First-principles data

| Crystal | Space group | System | Method | Remark | Result | measured |
|---|---|---|---|---|---|---|
| monoclinic Cu₂AgNi | P2₁/m, No. 11 | -3% (010) biaxial strain, out-of-plane dimension fixed | r²SCAN | - | DOS within ~0.2 eV of EF 0.436 states/eV per atom | - |
| orthorhombic Hf₂LaKO₆ | Amm2, No. 38 | - | PBE | doubtful | conduction-band effective mass 0.78 mₑ | - |
| tetragonal LaB₁₂Sn | P4/mmm, No. 123 | - | MACE-MPA-0 (machine-learned potential) | - | softest optical mode frequency at q = 0 (negative if unstable) 27.98 cm^-1 | - |
| rhombohedral TlLuSSe | R3m, No. 160 | - | PBE | - | mean NN distance 2.875 angstrom | - |
| hexagonal WS₂ | P6₃/mmc, No. 194 | - | GW (G₀W₀@PBE) | - | calculated band-gap energy 1.27 eV | band gap = 1.35 eV (indirect, bulk) |
| CsCl-type RuSi | - | +3% (110) biaxial strain, out-of-plane dimension fixed | PBEsol | - | mean NN distance 2.546 angstrom; minimum first-shell distance around Ru 2.546 angstrom; maximum first-shell bond length around ruthenium 2.596 angstrom | - |
| Ge9Si7 | P3m1 | +1% biaxial strain in the (10-10) plane | PBE | - | E_strained − E_unstrained 2.068 meV/atom; half-trace of the in-plane stress tensor (compression negative) 1.603 GPa | - |
| rock-salt PbTe | Fm-3m, No. 225 | - | PET-MAD-S 1.6 (machine-learned potential) | - | bulk modulus K 38 GPa | bulk modulus = 39.8 GPa |
| CaFe2HfO6 | R32 | - | MACE-MPA-0 (machine-learned potential) | - | softest optical mode frequency at q = 0 (negative if unstable) -206.1 cm^-1 | - |
| CdZn4SSe4 | Imm2 | - | HSE06@PBE | - | calculated lowest direct bandgap 2.034 eV | - |
| orthorhombic Ni₅Pd₄Fe₂Mn | Pmm2, No. 25 | under biaxial strain of -1% in the (001) plane | PET-OMat-S (machine-learned potential) | - | E_strained − E_unstrained 1.730 meV/atom; half-trace of the in-plane stress tensor (compression negative) -2.202 GPa | - |
| monoclinic FeLiS₂O₈ | C2/m, No. 12 | at p = 2 GPa | PBEsol0 | - | net spin moment 0.42 Bohr magnetons per atom | - |
| rhombohedral IrFe₂OsTa₄ | R-3m, No. 166 | under uniaxial strain of -3.6% in the [0001] direction, other dimensions fixed | PET-OMat-S (machine-learned potential) | - | E_strained − E_unstrained 23.84 meV/atom; uniaxial tensile stress (negative in compression) -14.39 GPa | - |
| rhombohedral GaInPSb | R3m, No. 160 | - | PET-OMat-S (machine-learned potential) | - | cell volume per atom 28.1 Å^3/atom | - |
| tetragonal ZnMgSi₂As₄ | I-4, No. 82 | uniaxially strained by -3.6% along [110] | r2SCAN+rVV10 | - | harmonic average of the effective mass of holes over crystal directions 0.246 mₑ | - |
| ferroelectric orthorhombic HfO₂ | - | uniaxially strained by -0.8% along [010] | PBEsol | - | static dielectric constant 21.2 | HfO2 (orthorhombic ferroelectric, Pca21): static permittivity = 30 (approximate value, polycrystalline film) |
| Ga5AlN6 | Cm | +1.2% biaxial strain in the (001) plane | GFN1-xTB (tight binding) | - | cell volume per atom 13.1 Å^3/atom | - |
| GeSSe | - | isolated sheet | CHGNet 0.3.0 (machine-learned potential) | without LO-TO splitting | highest phonon wavenumber at q = 0 (without LO–TO splitting) 318 cm^-1 | - |
| rhombohedral AlYO₃ | R-3c, No. 167 | +2% (0001) biaxial strain, out-of-plane dimension fixed | LDA | - | E_strained − E_unstrained 13.36 meV/atom; half-trace of the in-plane stress tensor (compression negative) 10.58 GPa | - |
| Al4As3Sb | R3m | -2% biaxial strain in the (0001) plane | r²SCAN | - | calculated band-gap energy 0.74 eV | - |
| tetragonal InTe | I4/mcm, No. 140 | under biaxial strain of +2% in the (001) plane | SevenNet-l3i5 (machine-learned potential) | - | cell volume per atom 34.9 Å^3/atom | unstrained InTe (Fm-3m): volume = 29.22 Å³/atom (diffraction) |
| rhombohedral ordered AlP₀.₅As₀.₅ | R3m, No. 160 | at p = 2 GPa | PBE | - | harmonic average of the effective mass of holes over crystal directions 0.287 mₑ | - |
| hexagonal MoW₂ZrSe₈ | P-6m2, No. 187 | - | PBE+D3(BJ) | - | DOS within ~0.4 eV of EF 0.188 states/eV per atom | - |
| SnBr4 | P21/c | +1.5% shear strain between [010] and [001] | LDA | - | calculated band-gap energy 2.31 eV | - |
| monoclinic MgGeZn₂O₄ | Pm, No. 6 | - | PBEsol | doubtful | conduction-band effective mass 0.51 mₑ | - |
| rhombohedral WZrN₂ | R-3m, No. 166 | - | r²SCAN | - | DOS within ~0.2 eV of EF 0.439 states/eV per atom; average band velocity magnitude at EF 6.312 10⁵ m/s | - |
| trigonal Ga₃As₂Sb | P3m1, No. 156 | - | SevenNet-0 (machine-learned potential) | - | cell volume per atom 25.7 Å^3/atom | - |
| orthorhombic Zn₆CN₂Te | Pmn2₁, No. 31 | - | PET-MAD-S 1.6 (machine-learned potential) | - | cell volume per atom 18.3 Å^3/atom | - |
| Nb2Mo2CN3 | P3m1 | - | vdW-DF | - | DOS within ~0.2 eV of EF 0.289 states/eV per atom | - |
| monoclinic MoHfGaAlO₈ | Cm, No. 8 | under biaxial strain of -2.4% in the (010) plane | GLLB-SC | - | calculated lowest direct bandgap 3.526 eV | - |
| tetragonal Ni₃Co₃Cu₂ | P4mm, No. 99 | - | PBEsol | doubtful: it includes the strain energy of another functional's geometry | ΔHf 0.11 eV/atom | - |
| monoclinic Ti₃CN₂ | C2/m, No. 12 | under biaxial strain of -1% in the (001) plane | PBEsol | - | cell volume per atom 9.4 Å^3/atom | - |